Computed values

trigonal Al2C2HfTa3 (P3m1, no. 156) by PBEsol => volume per atom 14.6 Å^3/atom
zinc-blende BeSe (F-43m), at 10 GPa by PBEsol on HSE06 bands+SOC => isotropically averaged electron mobility μe at 300 K 1019 cm² V⁻¹ s⁻¹, one-third of the trace of the hole mobility tensor at 300 K 492.6 cm² V⁻¹ s⁻¹
rock-salt titanium nitride, at 7.5 GPa by PBEsol (remark: without LO-TO splitting) => top zone-centre optical mode 563 cm^-1
trigonal Al2GaN3 (P3m1, no. 156) by PET-OMAD-S+D3(BJ) (machine-learned potential) => lattice thermal conductivity (κxx + κyy + κzz)/3 at 300 K 142.0 W m⁻¹ K⁻¹, in-plane (⊥ c) lattice thermal conductivity at 300 K 167.5 W m⁻¹ K⁻¹, c-axis lattice thermal conductivity at 300 K 91.03 W m⁻¹ K⁻¹, directionally averaged lattice thermal conductivity at 300 K without isotope scattering 150.0 W m⁻¹ K⁻¹
wurtzite aluminum nitride, +1.5% biaxial strain in the (0001) plane by PET-OMAD-S (machine-learned potential) => volume per atom 10.7 Å^3/atom [lab value: unstrained AlN (P63mc): volume = 10.43 Å³/atom (diffraction)]
Pb2SnS3 (P-3m1) by PBEsol => heat of formation -0.52 eV atom⁻¹
cubic BIn3P4 (P-43m, no. 215) by PET-OMAD-S (machine-learned potential) => volume per atom 21.2 Å^3/atom
trigonal C3Si2Ta (P3m1, no. 156) by r2SCAN => volumetric mass density 6.500 g/cm3, avg. NN distance rNN 1.931 Å, lattice parameter a 3.164 Å, lattice constant c 8.051 Å, mean distance between the tantalum site and the 4 closest atoms 2.071 Å
RuO2 (P42/mnm), -0.5% uniaxial strain along [001] by PBEsol => lattice parameter a 4.475 Å, lattice constant c 3.076 Å, volumetric mass density 7.175 g/cm3, avg. NN distance rNN 1.934 Å, minimum distance from O to its nearest neighbors 1.934 Å, maximum distance from O to its first-shell neighbors 1.970 Å [lab value: unstrained RuO2 (tetragonal, P42/mnm): a = 4.51, c = 3.11 Å, density = 6.97 g/cm³ (relative density)]
tetragonal AlB2Sb3 (I-4m2, no. 119) by HSE06@PBE => theoretical minimum direct energy gap 0.890 eV
AgAl (P-3m1) by PBEsol => avg. Fermi velocity vF 8.565 10⁵ m/s
α-calcium fluoride, +1.5% biaxial strain in the (001) plane by PBEsol => volume per atom 13.6 Å^3/atom [lab value: unstrained CaF2 (Fm-3m): volume = 13.50 Å³/atom (100 K, diffraction)]